How well do first-principles methods describe Ba3Mn2O8 (R-3m)?

Lattice constant c: calculated: GGA-PBEsol 21.25 Å; HSE 21.38 Å; r²SCAN 21.44 Å | experiment: 21.444 Å (rhombohedral (hexagonal setting), powder, 300 K, hexagonal setting, diffraction)
Lattice constant a: calculated: GGA-PBEsol 5.659 Å; r²SCAN 5.716 Å; HSE 5.731 Å | experiment: 5.711 Å (295 K, diffraction); 5.711 Å (rhombohedral (hexagonal setting), powder, 300 K, hexagonal setting, diffraction)
Volume: calculated: r²SCAN+rVV10 15.29 Å³/atom; r²SCAN+U 15.57 Å³/atom; SevenNet-l3i5 (machine-learned potential) 16.32 Å³/atom; r²SCAN 15.55 Å³/atom; PET-OMat-S (machine-learned potential) 16.25 Å³/atom; GGA-PBEsol 15.11 Å³/atom; GGA-PBE 15.97 Å³/atom; HSE 15.6 Å³/atom; HISS 15.37 Å³/atom; MS0 15.78 Å³/atom | experiment: 15.53 Å³/atom (295 K, diffraction)
Density: calculated: HSE 5.32 g/cm³; r²SCAN+rVV10 5.43 g/cm³; GGA-PBE 5.2 g/cm³; r²SCAN 5.34 g/cm³; r²SCAN+U 5.33 g/cm³; GGA-PBEsol 5.495 g/cm³ | experiment: 5.25 g/cm³